Crystal; Symmetry; Case; Functional; Result; experimental value
orthorhombic WCrO6; Cmm2, #35; shear strain of +3.6% between the [010] and [001] directions; PET-OMAD-S (machine-learned potential); "strain energy 2.491 meV/atom; shearing stress 1.711 GPa"; -
trigonal MnFe2; P-3m1, #164; (10-10) biaxial strain, ε_∥ = +1.5%, ε_⊥ = 0; revTPSS; "N(E) within ~0.2 eV of E_F 1.054 states/eV per atom; mean magnitude of the group velocity on the Fermi surface 3.046 10⁵ m/s; spin polarization near the Fermi level 52.09 %; largest local magnetic moment (spin contribution) 2.133 μ_B"; -
CoFe; Imma; -; EAM (force field); average volume per atom 11 Å^3/atom; CoFe (Pm-3m): volume = 11.66 Å³/atom (diffraction)
2H-tin disulfide; P-3m1, #164; -; PBEsol+D3; hole effective mass (harmonic mean over directions) 0.615 m0; -
Ge3SnZr2O9; Cmmm; at 12 GPa; HSE06@PBE; computed direct band gap 2.967 eV; -
monoclinic H4CoO2BrCl; Cm, #8; AFM, alternating (110) planes; PBE; "ρ 2.758 g/cm^3; mean nearest-neighbor separation 1.395 Å"; -
orthorhombic KYTi2O6; Amm2, #38; -; SCAN; computed direct band gap 3.195 eV; -
rhombohedral AuInNF; R3m, #160; -; PBE+D3; "N(E) within ~0.2 eV of E_F 0.333 states/eV per atom; mean magnitude of the group velocity on the Fermi surface 1.853 10⁵ m/s"; -